Simulation summary

When edgarbaileyite (Hg6Si2O7) is calculated with PBEsol, the electron effective mass is 0.44 m_e.

We ran PBE on AlV2 (space group P4_2/mnm) (-1.2% biaxial strain in the (001) plane) and found that its lattice constant a is 9.279 Å, its lattice constant c is 4.801 Å, its density is 5.177 g/cm³, its mean distance to the nearest neighbour is 2.474 Å, its shortest distance from Al to its first shell of neighbours is 2.544 Å and its longest distance from Al to its first shell of neighbours is 2.859 Å.

When CuAu-type PtNi is calculated with PBE, the volume is 13 Å³/atom.

We ran SevenNet-l3i5 (machine-learned potential) on NbTaNa2O6 (space group R-3) (remark: without LO-TO splitting) and found that its highest zone-center phonon is 888 cm-1.

We ran RPBE on SiGe (space group P6_3/mmc) and found that its bulk modulus is 70 GPa.

We ran PBE on Al2Co2Ti (space group I4/mmm) and found that its lattice constant a is 2.790 Å, its lattice constant c is 17.22 Å, its density is 5.442 g/cm³, its mean distance to the nearest neighbour is 2.530 Å, its shortest distance from Co to its first shell of neighbours is 2.427 Å and its longest distance from Co to its first shell of neighbours is 2.954 Å.

We ran PBE on SmLa2Ni2Sb7 (space group Cmmm) and found that its formation energy is -0.6 eV/atom.

When Ga4N2PAs (space group I-42m) (+1% biaxial strain in the (110) plane) is calculated with PET-MAD-S 1.6 (machine-learned potential), the energy relative to the unstrained cell is 2.374 meV/atom and the mean in-plane stress, positive in tension is 2.296 GPa.

Measurements on PtZrSi (Pnma) find a volume of 16.17 Å³/atom (295 K, diffraction). When PtZrSi (space group F-43m) is calculated with PBEsol, the volume is 19 Å³/atom.

We ran PBE on NiSi (space group Cmmm) (on the lattice of TiSi) and found that its magnetic moment is 0.0 μB/atom.

When Hg2SSe (space group P-4m2) (+1% uniaxial strain along [001]) is calculated with PBE, the volume is 29 Å³/atom.

When Ni3CoSi8 (space group Cmmm) is calculated with r2SCAN, the density of states within about 0.4 eV of the Fermi level is 0.179 states/eV per atom.

When Mg2TiSiO6 (space group R3) is calculated with LDA, the electron effective mass is 2.03 m_e.

When LiNbO3-type SnMgO3 (-3% uniaxial strain along [0001]) is calculated with PBE, the energy relative to the unstrained cell is 6.537 meV/atom and the uniaxial stress, positive in tension is -6.054 GPa.

When LaI2 (space group I4/mmm) is calculated with vdW-DF-cx, the resistivity times mean free path, ρλ (in the basal plane) is 25.95 10⁻¹⁶ Ω m² and the resistivity times mean free path, ρλ (along c) is 260.6 10⁻¹⁶ Ω m².

When 2H-Ge (-0.75% uniaxial strain along [11-20]) is calculated with PBE, the energy relative to the unstrained cell is 0.528 meV/atom and the uniaxial stress, positive in tension is -0.915 GPa.

As measured, SnO2 (P42/mnm) has a volume of 11.97 Å³/atom (diffraction). When rutile SnO2 is calculated with PBE, the volume is 12 Å³/atom.

When HfSiO4 (space group P-6m2) is calculated with r2SCAN, the electron effective mass is 0.65 m_e.

We ran r2SCAN+D4 on AlLaO3 (space group Imma) (+3.6% biaxial strain in the (001) plane) and found that its electron effective mass is 0.67 m_e.

When CaMg4Sc (space group F-43m) is calculated with PBEsol, the formation energy is 0.0 eV/atom.

When PtMoTi2Si4 (space group Pm) (+1% biaxial strain in the (001) plane) is calculated with WC, the density of states within about 0.2 eV of the Fermi level is 0.684 states/eV per atom.

We ran PBE on Hf3Ti2Zr2Si5 (space group C2) and found that its density of states within about 0.4 eV of the Fermi level is 0.707 states/eV per atom.

Measurements on SiO2 (amorphous) find an electronic permittivity of 2.15 (high-frequency dielectric constant). We ran r2SCAN on stishovite (SiO2) and found that its lowest optical phonon at the zone centre (negative if imaginary) is 232.4 cm⁻¹ and its mean electronic relative permittivity is 3.258.

When NiPtSi (space group F-43m) (at 10 GPa) is calculated with MACE-MPA-0 (machine-learned potential), the volume is 14 Å³/atom.